TiCrIrZn (space group F-43m), tetrahedral spin order | GGA-PBEsol | average nearest-neighbour interatomic distance: 2.616 Å
Ba<sub>3</sub>SrNb<sub>2</sub>O<sub>9</sub> (space group P-3m1) | r²SCAN (remark: doubtful: the result may have an error that comes from the set-up or the analysis) | m<sub>e</sub>*: 0.93 m_e
HfZr<sub>2</sub>S<sub>3</sub>Te<sub>3</sub> (space group Cm), pressure: 6 GPa | rev-vdW-DF2 | volume per atom: 23.0 Å³/atom
TiCoNiAl (space group P42/mmc) | MVS | calculated band gap: 0.00 eV
CdPd2Zn (space group Fm-3m) | optB88-vdW | DOS within ~0.2 eV of E<sub>F</sub>: 0.412 states/eV per atom | mean Fermi velocity ⟨v<sub>F</sub>⟩: 7.940 10⁵ m/s | C11: 117.5 GPa | C12: 131.6 GPa | C44: 44.91 GPa
FeCo<sub>4</sub>Ga<sub>3</sub> (space group R-3m), (0001) biaxial strain, ε<sub>∥</sub> = -3%, ε<sub>⊥</sub> = 0 | MACE-MPA-0 (machine-learned potential) | strain energy E<sub>s</sub>: 35.26 meV per atom | mean biaxial stress (tension positive): -17.28 GPa
HfZrTaSe<sub>6</sub> (space group Cm) | HISS | DOS within ~0.2 eV of E<sub>F</sub>: 0.241 states/eV per atom
Ru7Ir (space group I4/mmm) | r²SCAN | DOS within ~0.2 eV of E<sub>F</sub>: 0.949 states/eV per atom
cubic lead(II) zirconate (space group Pm-3m) | r²SCAN | m<sub>e</sub>*: 0.29 m_e
Hf<sub>3</sub>Ge<sub>4</sub> (space group Cmcm) | MS-B86bl | DOS within ~0.4 eV of E<sub>F</sub>: 0.371 states/eV per atom
Ir<sub>3</sub>Co<sub>4</sub> (space group Immm), pressure: 3 GPa | GGA-PBEsol | DOS within ~0.2 eV of E<sub>F</sub>: 1.292 states/eV per atom | electron spin polarization in an energy window around E<sub>F</sub>: -6.77 % | maximum local spin moment: 1.060 Bohr magnetons
Ru<sub>6</sub>Ga<sub>5</sub>P (space group Immm) | r²SCAN | DOS within ~0.4 eV of E<sub>F</sub>: 0.619 states/eV per atom
cubic perovskite LaCuO<sub>3</sub> | LDA | volume per atom: 11.0 Å³/atom; vs experimental value: LaCuO3 (P4/mmm): volume = 11.59 Å³/atom (diffraction)
β-oxygen (space group R-3m), biaxially strained by -1% in the (0001) plane | LDA | maximum local spin moment: 0.568 Bohr magnetons | strain energy E<sub>s</sub>: 0.218 meV per atom | mean biaxial stress (tension positive): -0.259 GPa
TiSn<sub>3</sub>S<sub>6</sub>Se<sub>2</sub> (space group C2), biaxially strained by +1.6% in the (100) plane | r²SCAN | longest S bond length in the first coordination shell: 2.648 Å | out-of-plane strain normal to (100): -1.545 %
V<sub>4</sub>FeZn (space group P4/mmm) | GGA-PBEsol | DOS within ~0.2 eV of E<sub>F</sub>: 1.027 states/eV per atom | maximum local spin moment: 0.459 Bohr magnetons | electron spin polarization in an energy window around E<sub>F</sub>: 12.48 %